Calculated properties

hexagonal tungsten silicide was studied in MACE-MPA-0+D3(BJ) (machine-learned potential), where its cell volume per atom equals 13.1 Å³ per atom. When WSi2 (I4/mmm) is measured, the volume is 13.48 Å³/atom (diffraction).
Within DFT-PBE, ordered Zr0.375Ti0.625Si [Pmm2, orthorhombic] is found to have a cell volume per atom of 16.1 Å³ per atom.